First-principles data

With SevenNet-l3i5+D3(BJ) (machine-learned potential), we obtain for S3 Se5 Sn4 in Cm (+2% biaxial strain in the (100) plane) an E_strained − E_unstrained of 6.200 meV per atom and an average of the two in-plane principal stresses (tension taken as positive) of 1.898 GPa.
Calculations on F6 K2 Mg1 Mn1 in C2/m with PET-OMat-S+D3(BJ) (machine-learned potential) yield a compression modulus of 56 GPa.
With DFT-r2SCAN, we obtain for In3GaSe4 in I-42m an average volume per atom of 27 Å^3/atom.
With DFT (LDA), we obtain for TaRuCoAl in P4mm (at 2 GPa) an average volume per atom of 13 Å^3/atom.
Calculations on Nb1 O8 Ti2 V1 in Pmmm (-1% biaxial strain in the (001) plane) with DFT-PBE yield a longest center-to-vertex distance in the Nb coordination polyhedron of 1.999 Å and a perpendicular strain ε_⊥ along the (001) normal of 0.417 %.
With PBE+D3, we obtain for Mg3 P2 in P-3m1 a directionally averaged hole effective mass (harmonic mean) of 0.312 m_e, a G_VRH of 31.39 GPa, a Hill Young's modulus E_H of 81.26 GPa, an elastic stiffness constant C11 of 122.7 GPa and an elastic stiffness constant C12 of 58.16 GPa.
With DFT-PBEsol, we obtain for AgBiAsI in Pmc21 an average volume per atom of 29 Å^3/atom.
With SevenNet-0 (machine-learned potential), we obtain for Al3 Co1 Ir2 in C2/m a formation energy of -0.8 eV/atom.
With HSE06@PBE, we obtain for Ge1 O6 Si2 in C2 a computed direct gap E_g,dir of 6.867 eV.
With PET-OMat-S (machine-learned potential), we obtain for Fe3 Ni2 in P4/mmm (-0.75% biaxial strain in the (100) plane) an average volume per atom of 11 Å^3/atom.
With BLYP, we obtain for fluorite-type PbF₂ (remark: without LO-TO splitting) a highest phonon wavenumber at q = 0 (without LO–TO splitting) of 241 cm⁻¹. Experiment gives it a highest zone-centre phonon of 257 cm⁻¹ (300 K, Raman scattering).
Calculations on Se3 Te1 W2 in P3m1 (P3m1 order with 15% unlike pairs) with rev-vdW-DF2 yield an average volume per atom of 22 Å^3/atom.